AuIn₂Pd (#164), +3% equibiaxial strain in (0001) by r²SCAN-L => near-Fermi-level density of states (DOS, window half-width ≈ 0.2 eV) 0.427 states/eV per atom, Fermi-surface average of vF 9.164 10⁵ m/s, E_strain 15.56 meV/atom, ⟨σ∥⟩ (tension positive) 3.528 GPa
Pd₃Ti₄V (#123) by DFT-r2SCAN => near-Fermi-level density of states (DOS, window half-width ≈ 0.2 eV) 1.114 states/eV per atom
Cu₂GeTe₃ (#44) by DFT-r2SCAN => near-Fermi-level density of states (DOS, window half-width ≈ 0.2 eV) 0.155 states/eV per atom
CuPtY₂ (#38) by r²SCAN+SOC => near-Fermi-level density of states (DOS, window half-width ≈ 0.2 eV) 0.585 states/eV per atom
NY₃ (#167) by r²SCAN+SOC => near-Fermi-level density of states (DOS, window half-width ≈ 0.2 eV) 1.081 states/eV per atom
BLaRu₂Si₂ (#123) by DFT-r2SCAN => near-Fermi-level density of states (DOS, window half-width ≈ 0.2 eV) 0.400 states/eV per atom, direction-averaged Drude plasma frequency 4.061 eV, unscreened plasma energy in the basal plane 3.550 eV, c-axis Drude plasma frequency 4.925 eV, direction-averaged resistivity scaling figure of merit (ρ0λ) 16.03 10⁻¹⁶ Ω m², (ρλ)_ab 19.66 10⁻¹⁶ Ω m²
NbNi₂ (#71) by vdW-DF-cx => near-Fermi-level density of states (DOS, window half-width ≈ 0.2 eV) 0.727 states/eV per atom, Fermi-surface average of vF 3.923 10⁵ m/s
Sr3CaGa2 (P4/mmm) by DFT-PBEsol => near-Fermi-level density of states (DOS, window half-width ≈ 0.2 eV) 0.803 states/eV per atom, Voigt–Reuss–Hill shear modulus 16.26 GPa, aggregate Young's modulus Y (VRH) 39.53 GPa, elastic stiffness constant C11 45.86 GPa, elastic stiffness constant C12 13.99 GPa, elastic stiffness constant C13 15.84 GPa
BaGaPdZn₂ (#44), under 2 GPa pressure by DFT-HSE06 => near-Fermi-level density of states (DOS, window half-width ≈ 0.2 eV) 0.429 states/eV per atom
L21 AlCo₂Ti by DFT-HSE06 (remark: doubtful) => near-Fermi-level density of states (DOS, window half-width ≈ 0.2 eV) 0.198 states/eV per atom, spin polarization near EF 99.16 %, maximum spin magnetic moment on a single atom 1.083 Bohr magnetons; vs expt.: ordered moment 0.35 μB (for Co)
Co₂CuTi₃ (#123) by DFT-PBEsol => near-Fermi-level density of states (DOS, window half-width ≈ 0.2 eV) 1.198 states/eV per atom, spin polarization near EF 2.81 %, maximum spin magnetic moment on a single atom 0.402 Bohr magnetons
AlGa₂Mo₃Sb₃ (#42) by WC => near-Fermi-level density of states (DOS, window half-width ≈ 0.2 eV) 0.163 states/eV per atom
N₂Zr₃ (#166) by DFT-HSE06 => near-Fermi-level density of states (DOS, window half-width ≈ 0.2 eV) 0.292 states/eV per atom
CHf₂N₃Ti₂ (#156) by DFT-HSE06 => near-Fermi-level density of states (DOS, window half-width ≈ 0.2 eV) 0.233 states/eV per atom
In₂Sc₃Ti₃ (#38) by DFT-PBEsol => near-Fermi-level density of states (DOS, window half-width ≈ 0.2 eV) 1.486 states/eV per atom, spin polarization near EF -19.76 %, maximum spin magnetic moment on a single atom 0.417 Bohr magnetons
MgSn₂Y (#123), +2.25% shear, axes [001] and [110] by DFT-HSE06 => near-Fermi-level density of states (DOS, window half-width ≈ 0.2 eV) 0.454 states/eV per atom, Fermi-surface average of vF 6.944 10⁵ m/s, E_strain 1.018 meV/atom, tangential stress 0.447 GPa
AsCuS (#164), -2.4% equibiaxial strain in (101̄0) by WC => near-Fermi-level density of states (DOS, window half-width ≈ 0.2 eV) 0.258 states/eV per atom
AlPdTi (#194) by DFT-HSE06 => near-Fermi-level density of states (DOS, window half-width ≈ 0.2 eV) 0.457 states/eV per atom
TiCoGe (P-62m), -1.2% uniaxial strain along [11-20] by DFT-PBEsol => near-Fermi-level density of states (DOS, window half-width ≈ 0.2 eV) 0.790 states/eV per atom, spin polarization near EF 2.89 %, maximum spin magnetic moment on a single atom 0.064 Bohr magnetons, E_strain 1.318 meV/atom, uniaxial stress σ (positive in tension) -2.601 GPa
B20 AlPt, (111) biaxial strain, ε∥ = +1.6%, ε⊥ = 0 by DFT-HSE06 => near-Fermi-level density of states (DOS, window half-width ≈ 0.2 eV) 0.164 states/eV per atom, E_strain 10.14 meV/atom, ⟨σ∥⟩ (tension positive) 6.775 GPa
RuRh3Ga4 (P4/mmm) by HSE12 => near-Fermi-level density of states (DOS, window half-width ≈ 0.2 eV) 0.133 states/eV per atom
Cd₃Rh₄Ti (#123) by AM05 => near-Fermi-level density of states (DOS, window half-width ≈ 0.2 eV) 0.457 states/eV per atom
AsBaPt₂ (#122), uniaxially strained by -3% along [110] by DFT (LDA) (remark: doubtful) => near-Fermi-level density of states (DOS, window half-width ≈ 0.2 eV) 0.273 states/eV per atom
AgAu₃Zn₄ (#166), under 20 GPa pressure by DFT-HSE06 => near-Fermi-level density of states (DOS, window half-width ≈ 0.2 eV) 0.205 states/eV per atom